Computed values

PdCo6Au2In3 [P3m1] was studied in TASK, where its calculated band gap Eg equals 0.0 eV.
Cs2TeCl4Br2 [I4/mmm] was studied in DFT-HSE06, where its calculated band gap Eg equals 3.1 eV.
MnZn [P4/mmm] was studied in PBEsol+DMFT, where its calculated band gap Eg equals 0.0 eV.
Y4Hf3 [I4/mmm] (under biaxial strain of +3% in the (001) plane, other dimensions fixed) was studied in DFT-PBEsol, where its calculated band gap Eg equals 0.0 eV.
AuCuS [Cmcm] was studied in SOGGA11 (remark: doubtful: the gap is so narrow that the bands may be crossed or inverted), where its calculated band gap Eg equals 0.1 eV.
WCoGe [Pnma] (using the VCoGe cell parameters) was studied in DFT-PBEsol, where its calculated band gap Eg equals 0.0 eV.
Within HSE12s+SOC, GaGeBi2 [Fm-3m] is found to have a calculated band gap Eg of 0.0 eV.
Within DFT-HSE06, TaNbWMo [P4/nmm] is found to have a calculated band gap Eg of 0.0 eV.
AuAg2In4 [C2/m] was studied in HSE12s, where its calculated band gap Eg equals 0.0 eV.
RuAgF6 [P-31c] (at 20 GPa) was studied in DFT-r2SCAN, where its calculated band gap Eg equals 0.5 eV.
Within DFT-HSE06, Ba2OTe [P4/nmm] (under biaxial strain of -3% in the (001) plane, other dimensions fixed) is found to have a calculated band gap Eg of 2.5 eV. In experiments on unstrained Ba2OTe (P4/nmm), the band gap is 2.93 eV (single crystal, optical absorption edge).
Within N12-SX, ZrPt6Ag [P4/mmm] is found to have a calculated band gap Eg of 0.0 eV.